{"compound": "Sc2GaAlN4", "space_group": "Imm2", "system": "+1.5% uniaxial strain along [010]", "method": "MACE-MPA-0+D3(BJ) (machine-learned potential)", "strain-induced change in total energy [meV per atom]": 1.906, "σ (uniaxial, tension positive) [GPa]": 3.909}
{"compound": "MgN2Sn", "space_group": "I-42d", "method": "HSE06@PBE", "calculated energy gap [eV]": 2.12, "expt.": "MgN2Sn (alloy, Fm-3m): band gap 2.3 eV"}
{"compound": "ordered Ge0.5Sn0.5I2", "system": "isolated sheet, +0.75% in-plane biaxial strain", "method": "HSE06+D3(BJ)", "ionization energy [eV]": 6.36}
{"compound": "Sc4InAlN6", "space_group": "C2/m", "system": "-1% uniaxial strain along [001]", "method": "r²SCAN", "remark": "without LO-TO splitting", "highest Γ-point phonon frequency [cm-1]": 703}
{"compound": "GaAlAs2", "space_group": "P3m1", "method": "GFN1-xTB (tight binding)", "Hill shear modulus [GPa]": 29.42, "polycrystalline Young's modulus (Hill) [GPa]": 76.10, "elastic constant C11 [GPa]": 104.6, "elastic constant C12 [GPa]": 46.41, "elastic constant C13 [GPa]": 31.65, "elastic constant C33 [GPa]": 124.2}
{"compound": "Sc2BN3", "space_group": "I4/mmm", "method": "PET-MAD-S 1.6 (machine-learned potential)", "elastic constant C44 [GPa]": 67.23}
{"compound": "AlO3Y perovskite", "method": "PET-OMat-S (machine-learned potential)", "cell volume per atom [A^3/atom]": 10.4, "expt.": "AlO3Y (P63/mmc): volume 12.34 Å³/atom (diffraction)"}
{"compound": "ordered Mg0.5Zn0.5O", "space_group": "P4/mmm", "system": "(001) biaxial strain, ε = +1.5%", "method": "PET-OMat-S+D3(BJ) (machine-learned potential)", "cell volume per atom [A^3/atom]": 9.8}
{"compound": "SeTaTe3Ti", "space_group": "P3m1", "method": "GGA-PBEsol", "electronic density of states near the Fermi level (within about 0.2 eV) [states/eV per atom]": 0.734}
{"compound": "O6Pb2TiV", "space_group": "P4/mmm", "method": "SevenNet-l3i5 (machine-learned potential)", "Hill shear modulus [GPa]": 69.43, "polycrystalline Young's modulus (Hill) [GPa]": 182.4, "elastic constant C11 [GPa]": 227.8, "elastic constant C12 [GPa]": 122.1, "elastic constant C13 [GPa]": 127.8, "elastic constant C33 [GPa]": 263.6}
{"compound": "O6RuSr2Zr", "space_group": "P4/mmm", "method": "GGA-PBEsol", "remark": "not the ground state", "formation energy from the elements [eV per atom]": -2.58}
{"compound": "ordered ZnS0.5Se0.5", "space_group": "P-4m2", "method": "r2SCAN+D3(BJ)", "calculated direct gap E_g,dir [eV]": 2.237}